AgAuSn8 (C222) (+2% biaxial strain in the (100) plane, other dimensions held) was studied in PBEsol, where its lowest zone-center optical phonon frequency (negative if imaginary) equals 25.37 cm-1.
Within r2SCAN, Li2O (Pnma) (-1.2% biaxial strain in the (001) plane) is found to have a lowest zone-center optical phonon frequency (negative if imaginary) of 157.9 cm-1, an average electronic part of the relative permittivity of 2.864 and an orientationally averaged refractive index in the long-wavelength limit of 1.692. Experiment gives unstrained Li2O (Fm-3m) an electronic permittivity of 2.68 (infrared reflectivity) and a refractive index of 1.64 (at 590 nm).
Within r2SCAN, ordered GaP0.5Sb0.5 (R3m) is found to have a lowest zone-center optical phonon frequency (negative if imaginary) of 41.83 cm-1.
ordered Sr2.5Ca0.5Ag2Zn (C2/m) was studied in SevenNet-0 (machine-learned potential), where its lowest zone-center optical phonon frequency (negative if imaginary) equals 23.28 cm-1.
Within PBEsol, CsRbSeF6 (P3m1) is found to have a lowest zone-center optical phonon frequency (negative if imaginary) of 47.31 cm-1.
Within rVV10, ordered GaSbTe2.5Se0.5 (Cm) (keeping the Ga2Al2Te5Se lattice) is found to have a lowest zone-center optical phonon frequency (negative if imaginary) of 21.47 cm-1.
ordered Ba1.5Sr0.5Ag2Se3 (Cm) (biaxially strained by -1% in the (100) plane) was studied in HSE06, where its lowest zone-center optical phonon frequency (negative if imaginary) equals 38.54 cm-1.
Within PBEsol+D3, Cs3Au3P2 (R-3m) is found to have a lowest zone-center optical phonon frequency (negative if imaginary) of 41.51 cm-1.
KHBr2 (R-3m) (keeping the KHCl2 lattice) was studied in r2SCAN, where its lowest zone-center optical phonon frequency (negative if imaginary) equals 77.09 cm-1, its average electronic part of the relative permittivity equals 2.494, its orientationally averaged refractive index in the long-wavelength limit equals 1.579 and its birefringence n∥ − n⊥ relative to the optic axis equals 0.262.
TaTe4 (P4/mcc) ([110], [001] shear strain component = +2.25%) was studied in PBEsol, where its lowest zone-center optical phonon frequency (negative if imaginary) equals 47.29 cm-1.
AuZn (P-6m2) was studied in HSE06, where its lowest zone-center optical phonon frequency (negative if imaginary) equals 141.1 cm-1.
Cd2ZnS2Te (Imm2) was studied in PET-OMAD-S (machine-learned potential), where its lowest zone-center optical phonon frequency (negative if imaginary) equals 43.17 cm-1, its isotropic average of the lattice thermal conductivity tensor at 300 K equals 6.037 W/m·K and its average lattice thermal conductivity of the isotopically pure crystal at 300 K equals 6.231 W/m·K.
Within r2SCAN, Na2BeGeSe3S (P1) (biaxially strained by +1.5% in the (001) plane) is found to have a lowest zone-center optical phonon frequency (negative if imaginary) of 68.66 cm-1, an average electronic part of the relative permittivity of 5.017 and an orientationally averaged refractive index in the long-wavelength limit of 2.240.
Within PBEsol, CaAuCu (Imm2) is found to have a lowest zone-center optical phonon frequency (negative if imaginary) of 64.29 cm-1.
MgZr2In (Fm-3m) was studied in LDA, where its lowest zone-center optical phonon frequency (negative if imaginary) equals 145.2 cm-1.
Ca2MgN6C6O6 (R-3) was studied in PBEsol, where its lowest zone-center optical phonon frequency (negative if imaginary) equals 116.8 cm-1, its average electronic part of the relative permittivity equals 3.549, its orientationally averaged refractive index in the long-wavelength limit equals 1.884 and its birefringence n∥ − n⊥ relative to the optic axis equals -0.337.